(110) zinc-blende aluminum phosphide surface, d_slab = 9.7 Å
functional: HSEsol
calculated energy gap: 1.67 eV
observed: bulk AlP (cubic, F-43m): band gap = 2.4 eV (298 K)

CaLa₂S₄ (calcium lanthanum sulfide) (I4̄2d)
functional: r²SCAN
calculated maximum gap around the Fermi energy: 2.535 eV
calculated energy separation between the highest filled and lowest empty states: 2.535 eV
observed: CaLa2S4 (Th3P4 type, I-43d): band gap = 2.7 eV (powder)

SnGeTe3 (P21/c)
functional: optB88-vdW
remark: doubtful: it includes the strain energy of another functional's geometry
formation energy: -0.11 eV/atom

Ta3V3AsP5 (Cm)
functional: GGA-PBE
near-Fermi-level density of states (DOS, window half-width ≈ 0.4 eV): 0.328 states/eV per atom

6H-silicon carbide (P6₃mc), substitutional P impurity at the C site (site 3 of 3), 1 out of 24
functional: LDA
calculated maximum gap around the Fermi energy: 1.020 eV
calculated energy separation between the highest filled and lowest empty states: 0.000 eV
observed: undoped SiC (6H, P63mc): band gap = 3.03 eV (0 K, indirect)

NaBaPbReO₆ (F4̄3m)
functional: GGA-PBEsol
remark: doubtful: the cell and its end members may not have kept one structure
mixing enthalpy with respect to Fm3̄m NaBa₂ReO₆ and Fm3̄m NaPb₂ReO₆: -1.514 meV per atom

SiO2 (Pna21), (010) surface, 7.1 Å film
functional: HSE06@PBE
electron affinity: 3.85 eV
observed: SiO2 (amorphous): electron affinity = 0.9 eV (298 K)

ZrGeO4 (Cmmm), (010) surface, 13.4 Å film
functional: GGA-PBE
electron affinity: 6.31 eV

orthorhombic ruthenium diboride
functional: GGA-PBEsol
volume per atom: 8.8 Å³/atom
observed: volume = 8.97 Å³/atom (diffraction)

ordered Sn₁.₅Ge₁.₅N₄ (C2), substitutional Sb impurity at the Ge site (site 1 of 2), 1 out of 6
functional: r²SCAN
unit-cell parameter a: 10.21 angstrom
lattice parameter b: 7.240 angstrom
c: 7.131 angstrom
ΔV/V (per-atom volumes): 3.629 %

Na2MnCoAs2 (P-4m2)
functional: optB88-vdW
remark: doubtful
near-Fermi-level density of states (DOS, window half-width ≈ 0.4 eV): 0.583 states/eV per atom
spin polarisation in the vicinity of the Fermi level: -3.16 %
largest atomic spin magnetic moment: 2.172 Bohr magnetons

(112̄0) NaBiSSe surface (R3m), d_slab = 4.1 Å
functional: SevenNet-0 (machine-learned potential)
surface energy γ: 0.22 J/m^2

Mg-Au-Ga compound MgAuGa (P6̄2m), substitutional In impurity at the Au site (next to 6 Ga and 3 Mg), 16.7% In-doped
functional: r²SCAN
near-Fermi-level density of states (DOS, window half-width ≈ 0.4 eV): 0.330 states/eV per atom

(112̄0) Al₂NP surface (P3m1), d_slab = 7.0 Å
functional: HSE
calculated E_g^dir: 2.396 eV

Zn₂PBr (P3m1), two-dimensional structure, 4-layer stack
functional: r2SCAN+D3(BJ)
cleavage energy: 0.32 J/m^2

TiSi3O8 (Cmmm)
functional: PBE0
calculated maximum gap around the Fermi energy: 4.385 eV
calculated energy separation between the highest filled and lowest empty states: 4.385 eV

ordered ZrSnS₀.₅Se₃.₅ (Cm)
functional: LDA
remark: doubtful: it includes the strain energy of another functional's geometry
formation energy: -0.86 eV/atom

Ge3Si3N8 (P-6), neutral H interstitial, 28-atom cell
functional: optB88-vdW
calculated maximum gap around the Fermi energy: 3.158 eV
calculated energy separation between the highest filled and lowest empty states: 0.000 eV

ordered Ga₀.₂₅Al₀.₇₅As₀.₅Sb₀.₂₅P₀.₂₅ (Pm)
functional: MS2
remark: doubtful: it includes the strain energy of another functional's geometry
formation energy: -0.45 eV/atom

gadolinium aluminum carbide Gd₃AlC (Pm3̄m)
functional: GGA-PBE
volume per atom: 24.1 Å³/atom

(110) orthorhombic ytterbium dihydride surface, d_slab = 8.9 Å
functional: r²SCAN
remark: 4f levels left out
valence band maximum below the vacuum level: 5.07 eV

WMo3Te8 (Pmm2), neutral Mo vacancy (site 1 of 3), 24-atom cell
functional: LDA
calculated energy separation between the highest filled and lowest empty states: 0.000 eV

ordered Ta₀.₅Nb₀.₅C (P6̄m2)
functional: GGA-PBEsol
remark: doubtful: it includes the strain energy of another functional's geometry
formation energy: -0.22 eV/atom

ordered Sn₀.₅Ge₀.₅SeS (C2)
functional: GGA-PBEsol
remark: doubtful
hole effective mass (harmonic mean over directions): 0.696 mₑ

Al3P2As (Imm2), (100) surface, 5.8 Å film
functional: PBE+D3
electron affinity: 5.13 eV

platinum palladium silicide PtPdSi₂ (P2₁/m)
functional: PET-OMat-S (machine-learned potential)
Voigt–Reuss–Hill shear modulus: 64.72 GPa
Hill-averaged Young's modulus: 170.7 GPa

(001) rock-salt yttrium monoselenide surface (Fm3̄m), d_slab = 8.5 Å
functional: GGA-PBE
work function Φ: 2.70 eV

D03 Ta₃W
functional: GGA-PBE
transverse elastic wave velocity in the polycrystal: 2.102 km s⁻¹
θ_D^el: 270.2 K

Ge2SbAlTe5 (P3m1), Sn substituting for Al, 1 in 4
functional: rVV10
remark: doubtful
c: 17.17 angstrom

Al3InGa2N6 (P1), Mn substituting for Al (site 2 of 3), 1 in 9
functional: r2SCAN+rVV10
net spin magnetisation per cell: 4 Bohr magnetons
largest atomic spin magnetic moment: 3.164 Bohr magnetons

NiAs, (11-20) film, about 7 Å thick, with Co for the outermost Ni
functional: GGA-PBEsol
nearest-neighbor distance averaged over all atoms: 2.291 angstrom
thickness d from the bottommost to the topmost atom: 5.705 angstrom
shortest interatomic distance between a substituted site and the remainder of the film: 2.231 angstrom

LiFe6Ge4 (R-3m), (0001) surface, 6.4 Å film
functional: GGA-PBEsol
near-Fermi-level density of states (DOS, window half-width ≈ 0.2 eV): 0.752 states/eV per atom
largest atomic spin magnetic moment: 1.998 Bohr magnetons